Pb2GeSi (C2/m) by vdW-DF-cx → N(E) within ~0.2 eV of E_F 0.376 states/eV per atom
Na2ClBr (R-3m) by PBE → average volume per atom 25.1 Å³/atom
InScO3 (R32), sheared by +2.25% between the [1-100] and [0001] axes by PBEsol (remark: doubtful) → harmonic average of the effective mass of holes over crystal directions 1.380 m_e
TiTaCSi (R3m), external pressure of 6 GPa by r2SCAN → unit-cell edge length a 3.037 Å, c 19.72 Å, theoretical density 8.504 g cm⁻³, average nearest-neighbor distance ⟨d_NN⟩ 2.264 Å
SnGe (P3m1), -1% biaxial strain parallel to (0001) by HSE03 → computed energy gap 0.00 eV
RuCo3Si4 (R3), +4.5% biaxial strain parallel to (10-10) by PBEsol → net spin moment 0.11 Bohr magnetons per atom
Ge by LDA → average volume per atom 22.3 Å³/atom [lab value: volume = 22.63 Å³/atom (298 K, diffraction)]
Cd2AsCl (P3m1) by PW91 (remark: without LO-TO splitting) → maximum zone-center phonon frequency (no LO-TO splitting) 198 cm⁻¹
honeycomb Na2IrO3 by PBE → N(E) within ~0.4 eV of E_F 0.471 states/eV per atom, DOS spin polarization near E_F -42.54 %, highest spin magnetic moment among all atomic sites 0.609 μB [lab value: ordered moment = 0.22 μB (for Ir, zigzag order, neutron diffraction)]
RhIrO4 (Cmmm), +1% biaxial strain parallel to (100) by PET-MAD-S 1.6 (machine-learned potential) → strain energy per atom 3.853 meV per atom, average in-plane normal stress (+ tensile, − compressive) 5.686 GPa
SnHgS2 (R-3m) by MACE-MPA-0 (machine-learned potential) → formation energy -0.20 eV/atom
MgS (Fm-3m), at the lattice parameters of MgSe by GW (G0W0@PBE) → computed energy gap 3.76 eV
W3ReS4Se4 (P3m1) by PBE+D3(BJ) → average volume per atom 18.5 Å³/atom
CuGaSiO4 (Cc), -0.5% biaxial strain in the (001) plane by PBE → average volume per atom 11.7 Å³/atom
Pb2FeH6 (Fm-3m) by PBE (remark: without LO-TO splitting) → maximum zone-center phonon frequency (no LO-TO splitting) 1605 cm⁻¹
Ba3ZrSn2O9 (P4/mmm) by WC (remark: doubtful: it includes the strain energy of another functional's geometry) → formation energy -2.74 eV/atom
Cd2SSe (Cm), +1.5% shear strain between [100] and [010] by r2SCAN → computed minimum direct energy gap 1.233 eV
SrPbRu2O6 (I-42m), +1% biaxial strain parallel to (110) by PBEsol → strain along the (110) plane normal -0.821 %
HfZrVSe6, 2D slab by PBEsol → N(E) within ~0.2 eV of E_F 0.661 states/eV per atom, DOS spin polarization near E_F 35.84 %, highest spin magnetic moment among all atomic sites 1.668 μB
orthorhombic GeS (Pnma) by LDA (remark: without LO-TO splitting) → maximum zone-center phonon frequency (no LO-TO splitting) 305 cm⁻¹
La2O3 (P-4m2) by PBEsol → theoretical density 5.969 g cm⁻³, average nearest-neighbor distance ⟨d_NN⟩ 2.393 Å, unit-cell edge length a 3.950 Å, c 5.809 Å, avg. NN distance at the La site (6 neighbors) 2.421 Å [lab value: La2O3 (hexagonal, P-3m1): density = 6.57 g/cm³ (theoretical density)]
CaMgOS (R3m) by MACE-MPA-0+D3(BJ) (machine-learned potential) (remark: doubtful: the cell's symmetry or starting geometry may have kept it from a lower structure) → average volume per atom 15.3 Å³/atom
CsCl-type FeAl, +2.4% biaxial strain parallel to (001) by MEAM (force field) → strain energy per atom 4.938 meV per atom, average in-plane normal stress (+ tensile, − compressive) 2.718 GPa
MgCNi3 (Pm-3m), uniaxial [001] strain of +1.6% by MACE-MPA-0 (machine-learned potential) → strain energy per atom 2.194 meV per atom, uniaxial stress σ (positive in tension) 3.875 GPa
Ta2NbCN2 (Amm2) by PBE → N(E) within ~0.4 eV of E_F 0.237 states/eV per atom
In2GaAlP4 (P-4m2), +1% biaxial strain parallel to (001) by GLLB-SC → CBM effective mass 0.15 m_e
BN (Fmm2), -1.5% biaxial strain parallel to (010) by HSE06@PBE → computed energy gap 4.70 eV [lab value: unstrained BN (hexagonal, P63/mmc): band gap = 5.97 eV (single crystal)]
hexagonal FeTe (P63/mmc) by r2SCAN → net spin moment 1.05 Bohr magnetons per atom
SrCaO2 (R-3m) by MACE-MPA-0 (machine-learned potential) → K_0 92 GPa
Cs2PbCdBr6 (Pmm2) by HSE06 → computed minimum direct energy gap 2.478 eV
21R-SiC (R3m) by PBE → computed energy gap 1.84 eV [lab value: band gap = 2.86 eV (21R, 4.2 K, indirect, exciton gap (exciton binding energy not added))]
KLuS2 (R-3m), -3% biaxial strain parallel to (10-10) by r2SCAN → unit-cell edge length a 3.975 Å, c 21.25 Å, theoretical density 4.886 g cm⁻³, average nearest-neighbor distance ⟨d_NN⟩ 2.775 Å, min. K–1NN distance 3.087 Å, longest K–neighbour distance in the first coordination sphere 3.102 Å [lab value: unstrained KLuS2 (R-3m): a = 3.949, c = 21.871 Å (301 K, diffraction)]